compound  space group  system  method  remark  result  lab value
CuAgCdGeS2Te2  C2  -  DFT-PBEsol  without LO-TO splitting  highest zone-center phonon frequency 312 cm-1  -
Zr2SiAsTe2  #115  +1.5% biaxial strain parallel to (001)  BEEF-vdW  -  density of states within about 0.2 eV of the Fermi level 0.254 states/eV per atom; energy relative to the unstrained cell 5.177 meV/atom; mean in-plane stress, positive in tension 2.309 GPa  -
Rb2AgAuTe2  P-6m2  on the lattice of K2AgAuTe2  DFT-r2SCAN  -  mean distance to the nearest neighbour 3.048 Å; mean distance from the Rb site to its 12 nearest neighbours 3.661 Å  -
GaBiAg2O4  #164  -  DFT-PBEsol  -  mean electron effective mass 0.38 m_e  -
KHS  #11  +2.4% biaxial strain parallel to (001)  DFT-r2SCAN  -  lattice constant a 4.459 Å; lattice constant b 5.046 Å; lattice constant c 6.542 Å; density 1.659 g/cm³; mean distance to the nearest neighbour 1.879 Å; shortest distance from H to its first shell of neighbours 1.345 Å  KHS (P21/m): a = 4.306, b = 4.91, c = 6.538 Å (4 K, neutron powder diffraction, on the paper's own axes); unstrained KHS (B22, R-3m): density = 1.71 g/cm³
Y2ZnGeO6  R-3  -  DFT-PBEsol  -  elastic constant C33 204.8 GPa; elastic constant C44 38.49 GPa; Poisson's ratio (Hill average) 0.348; longitudinal speed of sound in a polycrystal 5.787 km/s; transverse speed of sound in a polycrystal 2.792 km/s; elastic Debye temperature 418.7 K  -
AlPS2Se2  #5  -  vdW-DF-C09  -  calculated smallest direct gap 1.816 eV  -
AlGa2NP2  #119  -3.6% (001) biaxial strain, out-of-plane dimension fixed  SCAN0  -  calculated smallest direct gap 2.299 eV  -
ZnTe  #156  -  Stillinger-Weber (force field)  -  volume 28.4 Å³/atom  ZnTe (F-43m): volume = 28.08 Å³/atom (diffraction)
tetragonal YOF  -  [110], [001] shear strain component = +1.5%  DFT-r2SCAN  -  energy relative to the unstrained cell 0.342 meV/atom; shear stress 0.547 GPa  -
AlIn6P4As3  #160  -  DFT-PBEsol  without LO-TO splitting  highest zone-center phonon frequency 360 cm-1  -
MgZn4S3Te2  Imm2  -1% uniaxial strain along [100]  DFT-PBEsol  -  lowest optical phonon at the zone centre (negative if imaginary) 37.98 cm⁻¹  -
AlCuNiW  #216  -  DFT (LDA)  -  volume 12.5 Å³/atom  -
NiRuW2  #25  ε = +2% along [001], all other strain components zero  PET-OMat-S (machine-learned potential)  without LO-TO splitting  highest zone-center phonon frequency 216 cm-1  -
PtCuAl2  I4/mmm  -  vdW-DF2  without LO-TO splitting  highest zone-center phonon frequency 250 cm-1  -
RuVW4  #123  -  HSE12s  -  calculated band gap 0.00 eV  -
InTlNa2Br4  #10  ε = +3% along [100], all other strain components zero  HSE06+BSE  -  refractive index at 589 nm with excitons 2.289  -
KLaO2  P63/mmc  -  DFT-r2SCAN  -  mean electron effective mass 0.99 m_e  -
Al2Pd  #225  [110], [001] shear strain component = +2.25%  EAM (force field)  -  lowest optical phonon at the zone centre (negative if imaginary) 204.3 cm⁻¹  -
NiWTi2  #225  -  EAM (force field)  -  volume 15.8 Å³/atom  -
LaTeF  P-6m2  -  DFT-r2SCAN  -  lowest optical phonon at the zone centre (negative if imaginary) 113.8 cm⁻¹; mean lattice thermal conductivity at 300 K 6.092 W/(m K); lattice thermal conductivity across the c axis at 300 K 5.616 W/(m K); lattice thermal conductivity along the c axis at 300 K 7.042 W/(m K); mean lattice thermal conductivity at 300 K with a single isotope of each element 6.269 W/(m K)  -
Ca6S5Se  #12  pressurized to 8 GPa  DFT-r2SCAN  -  static dielectric constant 9.4  -
2H-WS2  -  -0.75% biaxial strain parallel to (0001)  DFT (LDA)  -  energy relative to the unstrained cell 1.919 meV/atom; mean in-plane stress, positive in tension -2.420 GPa  -
AlHf2SiGe  #8  -  DFT-HSE06  -  calculated band gap 0.00 eV  -
GaInAg2Te4  #82  -  DFT-PBEsol  -  volume 31.4 Å³/atom  -
Pd3Nb2  #71  under uniaxial strain of -1.5% in the [010] direction  DFT-r2SCAN  -  lattice constant a 2.805 Å; lattice constant b 3.937 Å; lattice constant c 14.31 Å; density 10.61 g/cm³; mean distance to the nearest neighbour 2.772 Å; shortest distance from Nb to its first shell of neighbours 2.763 Å  -
Bi2Ca2Ba3O2  #115  -  r2SCAN+D3(BJ)  -  hole mass (harmonic mean over directions) 0.215 m_e  -
GdTaO4  P2/c  -  r2SCANh  -  largest spin moment on one atom 6.945 μB  -
Nb2HfN  #129  -  WC  -  density of states within about 0.2 eV of the Fermi level 0.802 states/eV per atom  -
CdSiN2  #122  -2.25% biaxial strain parallel to (001)  DFT-r2SCAN  -  strain normal to the (001) plane 3.043 %  -
MgBaOS  #186  -  r2SCAN+D3(BJ)-ATM  -  volume 22.3 Å³/atom  -
alpha-Al3Y  -  -  DFT-r2SCAN  -  formation energy -0.48 eV/atom  formation enthalpy = -0.481 eV per atom (give or take 0.019, at 298 K, by high-temperature Calvet calorimetry)